DFT results

formula  symmetry  case  lab value  method  remark  result
TiMoS2Se2  P3m1  -1.5% uniaxial strain along [11-20]  -  r2SCAN+D3(BJ)  -  lattice constant a 3.312 Å; unit cell dimension c 12.52 Å; volumetric mass density 5.157 g/cm³; mean nearest-neighbor separation 2.448 Å; shortest center-to-vertex distance in the S coordination polyhedron 2.394 Å; longest S bond length in the first coordination shell 2.430 Å
rhombohedral Al6N5As  R3  -1% biaxial strain in the (0001) plane  -  DFT-HSE06  -  lattice constant a 5.573 Å; unit cell dimension c 15.74 Å; volumetric mass density 3.610 g/cm³; mean nearest-neighbor separation 1.934 Å; shortest center-to-vertex distance in the As coordination polyhedron 2.277 Å; longest As bond length in the first coordination shell 2.278 Å
hexagonal VNb2Ta2N5  P-6m2  -  -  DFT-r2SCAN  -  lattice constant a 2.915 Å; unit cell dimension c 14.17 Å; volumetric mass density 10.65 g/cm³; mean nearest-neighbor separation 2.191 Å; shortest center-to-vertex distance in the V coordination polyhedron 2.132 Å; longest V bond length in the first coordination shell 2.132 Å
cubic Co13Fe8Zr2B6  Fm-3m  -  -  DFT-PBE  -  lattice constant a 10.64 Å
orthorhombic PtHfGe  Pnma  -  a = 6.604, b = 3.952, c = 7.63 Å (X-ray diffraction, on the paper's own axes)  DFT-r2SCAN  -  lattice constant a 6.620 Å; lattice parameter b 3.961 Å; unit cell dimension c 7.656 Å; volumetric mass density 14.76 g/cm³; mean nearest-neighbor separation 2.585 Å; min. NN distance for Pt 2.503 Å
monoclinic LiH3O2  C2/m  +0.75% biaxial strain in the (001) plane  LiH3O2 (C2/m): a = 7.37, b = 8.26, c = 3.19 Å (diffraction, on the paper's own axes); unstrained LiH3O2 (C2/m): density 1.51 g/cm³ (293 K)  HSE06+D3  -  lattice constant a 7.324 Å; lattice parameter b 8.254 Å; unit cell dimension c 3.103 Å; volumetric mass density 1.586 g/cm³; mean nearest-neighbor separation 1.147 Å; shortest center-to-vertex distance in the O coordination polyhedron 0.967 Å
tetragonal TaFeSr2O6  P4/mmm  -  -  DFT-r2SCAN  -  lattice constant a 3.961 Å; unit cell dimension c 8.100 Å; volumetric mass density 6.637 g/cm³; mean nearest-neighbor separation 2.108 Å
orthorhombic BiCdAu6  Pmm2  -  -  DFT-PBEsol  -  lattice constant a 4.725 Å; lattice parameter b 6.125 Å; unit cell dimension c 5.171 Å; volumetric mass density 16.68 g/cm³; mean nearest-neighbor separation 2.897 Å
monoclinic WTa6  C2/m  +1.5% biaxial strain in the (010) plane  -  DFT-r2SCAN  -  lattice constant a 10.57 Å; lattice parameter b 3.213 Å; unit cell dimension c 7.494 Å; volumetric mass density 16.73 g/cm³; mean nearest-neighbor separation 2.810 Å; shortest center-to-vertex distance in the W coordination polyhedron 2.787 Å
tetragonal GaZnCo2Pt2Hf2  P-4m2  at 6 GPa  -  DFT-PBEsol  -  lattice constant a 4.469 Å; unit cell dimension c 5.747 Å; volumetric mass density 14.47 g/cm³; mean nearest-neighbor separation 2.652 Å; shortest center-to-vertex distance in the Hf coordination polyhedron 2.649 Å; longest Hf bond length in the first coordination shell 2.664 Å
cubic In2Lu6O  Fm-3m  -  -  DFT-r2SCAN  -  lattice constant a 9.410 Å; volumetric mass density 10.32 g/cm³; mean nearest-neighbor separation 2.565 Å; shortest center-to-vertex distance in the In coordination polyhedron 3.327 Å; longest In bond length in the first coordination shell 3.327 Å
trigonal AlGa4BAs6  P3m1  -2% biaxial strain in the (11-20) plane  -  DFT-HSE06  -  lattice constant a 3.867 Å; unit cell dimension c 18.89 Å; volumetric mass density 5.121 g/cm³; mean nearest-neighbor separation 2.322 Å; shortest center-to-vertex distance in the Ga coordination polyhedron 2.388 Å; longest Ga bond length in the first coordination shell 2.418 Å
monoclinic Ti2In2O7  C2/m  -  -  DFT-HSE06  -  lattice constant a 6.471 Å; lattice parameter b 9.079 Å; unit cell dimension c 5.204 Å; volumetric mass density 4.834 g/cm³; mean nearest-neighbor separation 1.877 Å; β (conventional cell) 100.7 °
trigonal Mg6SeS2Te3  P31m  -  -  DFT-HSE06  -  lattice constant a 7.484 Å; unit cell dimension c 7.023 Å; volumetric mass density 3.274 g/cm³; mean nearest-neighbor separation 2.558 Å; shortest center-to-vertex distance in the Te coordination polyhedron 2.724 Å; longest Te bond length in the first coordination shell 2.803 Å
rhombohedral Sr3SiN3  R-3  -  -  DFT-HSE06  -  lattice constant a 9.550 Å; unit cell dimension c 9.614 Å; volumetric mass density 4.369 g/cm³; mean nearest-neighbor separation 2.119 Å
HfGeSeTe3  Cmc21  -  -  r2SCAN+D3(BJ)  -  lattice constant a 3.930 Å; lattice parameter b 16.79 Å; unit cell dimension c 10.46 Å; volumetric mass density 6.862 g/cm³; mean nearest-neighbor separation 2.642 Å; shortest center-to-vertex distance in the Hf coordination polyhedron 2.742 Å
C34H24S2  C2/c  -  a = 27.808, b = 5.522, c = 17.863 Å (93.1 K, X-ray diffraction, on the paper's own axes)  r2SCAN+D3(BJ)  -  lattice constant a 27.55 Å; lattice parameter b 5.420 Å; volumetric mass density 1.414 g/cm³; mean nearest-neighbor separation 1.155 Å; β (conventional cell) 117.4 °
tetragonal AlAuSiSe4  I-4  -  -  DFT-HSE06  -  lattice constant a 5.698 Å; unit cell dimension c 10.48 Å; volumetric mass density 5.542 g/cm³; mean nearest-neighbor separation 2.356 Å
trigonal Hf3SSeTe4  P3m1  +1.6% biaxial strain in the (0001) plane  -  r2SCAN+D3(BJ)  -  lattice constant a 3.931 Å; unit cell dimension c 19.50 Å; volumetric mass density 7.363 g/cm³; mean nearest-neighbor separation 2.768 Å; shortest center-to-vertex distance in the Hf coordination polyhedron 2.571 Å; longest Hf bond length in the first coordination shell 2.893 Å
orthorhombic AuAg3Ti3  Cmcm  Cmcm order with 56% unlike pairs  -  DFT-PBEsol  -  lattice constant a 4.683 Å; lattice parameter b 20.96 Å; unit cell dimension c 4.683 Å; volumetric mass density 9.598 g/cm³; mean nearest-neighbor separation 2.750 Å
FeSbO4  I41md  -  FeSbO4 (rutile, P42/mnm): density 6 g/cm³ (powder)  DFT-PBEsol  -  lattice constant a 6.535 Å; unit cell dimension c 6.187 Å; volumetric mass density 6.075 g/cm³; mean nearest-neighbor separation 1.982 Å
tetragonal BiScBa2N6  P4/mmm  +2.4% uniaxial strain along [110]  -  DFT-r2SCAN  -  lattice constant a 4.354 Å; unit cell dimension c 8.561 Å; volumetric mass density 6.274 g/cm³; mean nearest-neighbor separation 2.326 Å; shortest center-to-vertex distance in the Sc coordination polyhedron 2.124 Å; longest Sc bond length in the first coordination shell 2.177 Å
monoclinic C6H8N2  P21/c  at 3 GPa  -  r2SCAN+D3(BJ)  -  lattice constant a 5.101 Å; lattice parameter b 4.669 Å; unit cell dimension c 10.28 Å; volumetric mass density 1.528 g/cm³; mean nearest-neighbor separation 1.148 Å; shortest center-to-vertex distance in the N coordination polyhedron 1.328 Å
triclinic C10H6Br2AgI4N2  P-1  -  -  r2SCAN+D3(BJ)  -  lattice constant a 6.691 Å; lattice parameter b 8.750 Å; unit cell dimension c 8.781 Å; volumetric mass density 3.379 g/cm³; mean nearest-neighbor separation 1.475 Å; shortest center-to-vertex distance in the Br coordination polyhedron 2.615 Å
triclinic Au3CuNi2Pt6Co4  P1  -  -  DFT-PBEsol  -  lattice constant a 4.608 Å; lattice parameter b 5.433 Å; unit cell dimension c 9.603 Å; volumetric mass density 16.57 g/cm³; mean nearest-neighbor separation 2.537 Å
orthorhombic Sn2HgCdCu4Te8  Amm2  -  -  DFT-r2SCAN  -  lattice constant a 8.858 Å; lattice parameter b 8.844 Å; unit cell dimension c 12.37 Å; volumetric mass density 6.257 g/cm³; mean nearest-neighbor separation 2.643 Å; shortest center-to-vertex distance in the Cu coordination polyhedron 2.579 Å
Co3CuAl3  R3m  +1.5% uniaxial strain along [0001]  -  DFT-PBEsol  doubtful  lattice constant a 2.645 Å; unit cell dimension c 42.92 Å; volumetric mass density 6.155 g/cm³; mean nearest-neighbor separation 2.470 Å; shortest center-to-vertex distance in the Co coordination polyhedron 2.404 Å; longest Co bond length in the first coordination shell 2.645 Å
monoclinic NbGaO4  C2/m  +1.5% biaxial strain in the (001) plane  NbGaO4 (C2/m): a = 12.66, b = 3.792, c = 6.615 Å (diffraction, on the paper's own axes)  DFT-r2SCAN  -  lattice constant a 12.70 Å; lattice parameter b 3.853 Å; unit cell dimension c 6.573 Å; volumetric mass density 4.924 g/cm³; mean nearest-neighbor separation 1.894 Å; shortest center-to-vertex distance in the Nb coordination polyhedron 1.797 Å
GdMnRuGe2  I-4m2  +2% biaxial strain in the (001) plane  -  DFT-PBEsol  -  lattice constant a 4.087 Å; unit cell dimension c 10.39 Å; volumetric mass density 8.774 g/cm³; mean nearest-neighbor separation 2.583 Å; shortest center-to-vertex distance in the Gd coordination polyhedron 3.155 Å; longest Gd bond length in the first coordination shell 3.305 Å
HfZr2Se6  P-31c  -1% biaxial strain in the (0001) plane  -  r2SCAN+D3(BJ)  -  lattice constant a 6.467 Å; unit cell dimension c 12.41 Å; volumetric mass density 6.166 g/cm³; mean nearest-neighbor separation 2.661 Å; shortest center-to-vertex distance in the Zr coordination polyhedron 2.681 Å; longest Zr bond length in the first coordination shell 2.681 Å
wurtsalt ZrZnN2  -  -  -  DFT-r2SCAN  -  lattice constant a 3.279 Å; unit cell dimension c 5.275 Å; volumetric mass density 6.242 g/cm³; mean nearest-neighbor separation 2.035 Å
tetragonal CuMnV10Si4  I-42m  at 5 GPa  -  DFT-r2SCAN  -  lattice constant a 6.503 Å; unit cell dimension c 9.258 Å; volumetric mass density 6.280 g/cm³; mean nearest-neighbor separation 2.346 Å; shortest center-to-vertex distance in the V coordination polyhedron 2.201 Å; longest V bond length in the first coordination shell 2.874 Å